Calculated properties

Experiment gives ScIn3 (Pm-3m) a volume of 22.18 Å³/atom (diffraction). Within MACE-MPA-0 (machine-learned potential), AuCu3-type ScIn₃ (space group Pm3̄m) is found to have a volume of 23.3 Å³ per atom. Cu1 Sc1 Si1 (space group P6̄2m) was studied in PET-OMAD-S (machine-learned potential), where its volume equals 15.1 Å³ per atom. Within PBE+D3(BJ), Al1 As2 Ga1 (space group Cm) is found to have a volume of 23.0 Å³ per atom. N2 Nb1 O1 Sc1 (space group Cmmm) was studied in DFT-r2SCAN, where its volume equals 16.3 Å³ per atom. Within DFT-PBE, Al1 As2 K2 Na1 (space group Ibam) is found to have a volume of 28.0 Å³ per atom. In experiments on La1 Pt5 (P6/mmm), the volume is 18.42 Å³/atom (diffraction). La1 Pt5 (space group P6/mmm) was studied in DFT-PBEsol, where its volume equals 18.3 Å³ per atom. Measurements on Cd1 Cl2 (R-3m) find a volume of 24.94 Å³/atom (diffraction). Within PBE+D3(BJ), Cd1 Cl2 (space group R3̄m) is found to have a volume of 25.2 Å³ per atom. chalcopyrite BeSiAs₂ (space group I4̄2d) was studied in DFT-PBE, where its volume equals 19.4 Å³ per atom. Al1 La1 O6 Sc1 Y1 (space group I4̄) was studied in MACE-MPA-0 (machine-learned potential), where its volume equals 11.9 Å³ per atom. ScIn2AlGa2N6 (space group Cm) was studied in DFT-PBE, where its volume equals 13.4 Å³ per atom. Within PET-OMat-S (machine-learned potential), Al5GaN4P2 (space group P31m) is found to have a volume of 13.7 Å³ per atom. Within PET-OMAD-S (machine-learned potential), InAlP2 (space group R3m) is found to have a volume of 22.8 Å³ per atom. Al3 As2 Sb1 (space group Imm2) was studied in MACE-MPA-0 (machine-learned potential), where its volume equals 25.2 Å³ per atom. Within DFT-PBE, Al2 As1 Ga1 In1 P3 (space group Cm) is found to have a volume of 22.8 Å³ per atom. Pb1 S4 Sn3 (space group Pm3̄m) was studied in PET-OMAD-S (machine-learned potential), where its volume equals 24.2 Å³ per atom. In experiments on Ag3 Li1 O2 (Ibam), the volume is 14.10 Å³/atom (diffraction). Ag3 Li1 O2 (space group R3̄m) was studied in DFT-PBEsol, where its volume equals 16.1 Å³ per atom.